{"formula": "AgFeC₂O₆", "sg": "R-3", "case": "-3% uniaxial strain along [0001]", "xc": "DFT-r2SCAN", "remark": "not the ground state", "largest on-site spin moment [μ_B]": 3.969}
{"formula": "CsCrP2Se7", "sg": "C2", "case": "at 1.5 GPa", "xc": "HSEsol", "largest on-site spin moment [μ_B]": 3.077}
{"formula": "Hf2ZrVO8", "sg": "Pmm2", "case": "on the lattice of Hf2ZrNbO8", "xc": "revTPSS", "largest on-site spin moment [μ_B]": 1.060}
{"formula": "Mn₃Bi₂O₈", "sg": "Cmce", "xc": "DFT-r2SCAN", "largest on-site spin moment [μ_B]": 3.720}
{"formula": "Mn₂OSe", "sg": "P-4m2", "xc": "DFT-PBEsol", "largest on-site spin moment [μ_B]": 3.709}
{"formula": "ZrFeP", "sg": "Pnma", "xc": "DFT-PBE", "largest on-site spin moment [μ_B]": 0.000}
{"formula": "rhodochrosite (MnCO₃)", "sg": "R-3c", "xc": "DFT-PBEsol", "largest on-site spin moment [μ_B]": 4.450, "expt.": "ordered moment = 5 μB (calcite, for Mn)"}
{"formula": "GdYN₂", "sg": "P-6m2", "case": "at 5 GPa", "xc": "DFT-PBEsol", "largest on-site spin moment [μ_B]": 6.768}
{"formula": "LiFeS2O8", "sg": "C2/m", "case": "+1.5% biaxial strain in the (100) plane", "xc": "mBJ", "largest on-site spin moment [μ_B]": 4.241, "expt.": "unstrained LiFeS2O8 (P21/c): ordered moment = 4.33 μB (for Fe, 1.85 K, neutron powder diffraction)"}
{"formula": "Na₅MnO₅", "sg": "C2/c", "case": "spins ferromagnetic", "xc": "DFT-PBE", "largest on-site spin moment [μ_B]": 1.569}
{"formula": "Sr2MnO4", "sg": "I4/mmm", "xc": "DFT-r2SCAN", "largest on-site spin moment [μ_B]": 2.405, "expt.": "ordered moment = 2.42 μB (K2NiF4 type, for Mn, along c, neutron diffraction)"}
{"formula": "Li₂VCrO₄", "sg": "C2/m", "case": "+3% uniaxial strain along [001], other dimensions held", "xc": "DFT-PBE", "largest on-site spin moment [μ_B]": 2.650, "energy difference ΔE with respect to the unstrained lattice [meV atom⁻¹]": 5.277, "applied uniaxial stress (σ > 0 for tension) [GPa]": 6.801}
{"formula": "Mn₃TlTe₃", "sg": "P6₃/m", "xc": "DFT-HSE06", "largest on-site spin moment [μ_B]": 1.677}
{"formula": "Rb2V2O5F2", "sg": "C2/c", "xc": "DFT-r2SCAN", "largest on-site spin moment [μ_B]": 0.000}
{"formula": "Cs₂AgFe₃F₁₂", "sg": "C2/m", "xc": "PBE+U", "largest on-site spin moment [μ_B]": 4.420}
{"formula": "hexagonal Gd₂O₃", "sg": "P-3m1", "xc": "PBEsol+U", "largest on-site spin moment [μ_B]": 6.994}